Computed values

Calculations on ZrO2 in Pca21 with DFT (PBEsol) yield a volume per atom of 11.2 Å³/atom. Measurements on it find a volume of 11.28 Å³/atom (diffraction).
With PET-OMAD-S (machine-learned potential), we obtain for Al2 As1 B2 N3 in Amm2 a volume per atom of 11.4 Å³/atom.
Calculations on In1 S2 Sb1 in R-3m with DFT (PBEsol) yield a volume per atom of 23.6 Å³/atom.
Calculations on ordered Ge0.25Si0.75 in P3m1 (under an applied pressure of 8 GPa) with SevenNet-l3i5 (machine-learned potential) yield a volume per atom of 19.5 Å³/atom.
Calculations on Ti2SiGe in Pmmm with PET-OMat-S (machine-learned potential) yield a volume per atom of 15.5 Å³/atom.
Calculations on Cs1 Cu2 I3 in Cmcm with PET-OMat-S (machine-learned potential) yield a volume per atom of 38.0 Å³/atom. Experimentally, it has a volume of 35.30 Å³/atom (diffraction).
With DFT-LDA, we obtain for ordered AlSb0.75As0.25 in P-43m a volume per atom of 26.8 Å³/atom.
With GFN1-xTB (tight binding), we obtain for Al1 Ga5 P6 in R3 a volume per atom of 22.3 Å³/atom.
With DFT (PBE), we obtain for α-zirconium in P63/mmc a volume per atom of 23.4 Å³/atom. Measurements on Zr (P63/mmc) find a volume of 23.28 Å³/atom (diffraction).
With r2SCAN+D3(BJ), we obtain for B2 In1 N3 in R32 a volume per atom of 14.0 Å³/atom.
With MACE-MPA-0 (machine-learned potential), we obtain for La2 Pb1 S6 Sn1 in I4/m a volume per atom of 25.8 Å³/atom.
Calculations on titania (TiO2) in P3221 (-1.6% biaxial strain parallel to (0001)) with Buckingham (force field) yield a volume per atom of 21.2 Å³/atom. Experiment gives unstrained TiO2 (P42/mnm) a volume of 10.39 Å³/atom (diffraction).
With DFT-LDA, we obtain for cubic Ag2O in Pn-3m a volume per atom of 16.7 Å³/atom. As measured, it has a volume of 17.98 Å³/atom (diffraction).
With DFT (PBEsol), we obtain for ordered Hg0.5Zn0.5Se0.25S0.25Te0.5 in P3m1 a volume per atom of 27.5 Å³/atom.
Calculations on ordered Ta0.4Nb0.6C in C2/m with PET-OMat-S (machine-learned potential) yield a volume per atom of 11.4 Å³/atom.
Calculations on ordered Mg0.75Zn0.25O in P4/mmm with PBE+D3 yield a volume per atom of 9.5 Å³/atom.